formula, symmetry, case, experimental value, functional, remark, result
SnPI, Cm, -, -, HSE06@PBE, -, theoretical energy gap 1.0 eV
hexagonal ReB2, P63/mmc, +2% uniaxial strain along [1-100], -, GGA-PBEsol, without LO-TO splitting, maximum zone-center phonon frequency (no LO-TO splitting) 795 cm-1
InGa5SbAs5, P3m1, -, -, PET-OMAD-S (machine-learned potential), -, lowest optical phonon frequency at Γ (imaginary shown as negative) 28.17 cm-1
wurtzite zinc telluride, "P6₃mc, No. 186", (0001) in-plane biaxial strain of -1.5%, "ZnTe (P63mc): band gap 2.3 eV (nanostructure, micro-photoluminescence of single nanowires at room temperature)", PBE0@PBE, -, theoretical energy gap 3.0 eV